## Ru2HfMg2 (#139)
r2SCAN results
calculated band gap: 0.00 eV

## TiBa2O4 (#139)
HSE06 results
calculated band gap: 3.32 eV

## LiPbSb2 (P4/mmm)
r2SCAN+rVV10 results
calculated band gap: 0.00 eV

## Pt4CaSi4 (#97)
r2SCAN results
calculated band gap: 0.00 eV

## Hg4Ag5P8Cl5 (#12)
r2SCAN+rVV10 results
calculated band gap: 1.37 eV

## ordered Sr0.5Ca0.5Pt (#38)
PBEsol results
calculated band gap: 0.00 eV

## Ba(SH)2 (P21/m)
HSE06 results
calculated band gap: 4.48 eV

## VNb2N5 (#63)
HSE06 results
calculated band gap: 1.15 eV

## CsPO3 (#14)
HSE06 results
calculated band gap: 6.97 eV

## PdSCl2 (#2)
HSE06 results
calculated band gap: 2.55 eV

## YAgO2 (R-3m)
G0W0 with spin-orbit coupling results
calculated band gap: 4.26 eV

## SnCaO3 (#74)
HSE06 results
calculated band gap: 3.97 eV
experimental value: SnCaO3 (Pnma): band gap 4.6 eV (powder, diffuse reflectance)

## ordered Sr0.5Ca0.5SnO3 (#146)
DD-r2SCANH with spin-orbit coupling results
calculated band gap: 6.01 eV

## Cu2BaSi2 (#139)
r2SCAN results
calculated band gap: 0.00 eV

## Nb3TlNa2O9 (#158)
DD-r2SCANH with spin-orbit coupling results
calculated band gap: 2.77 eV

## SnGe2O6 (#149)
HSE06 results
calculated band gap: 2.54 eV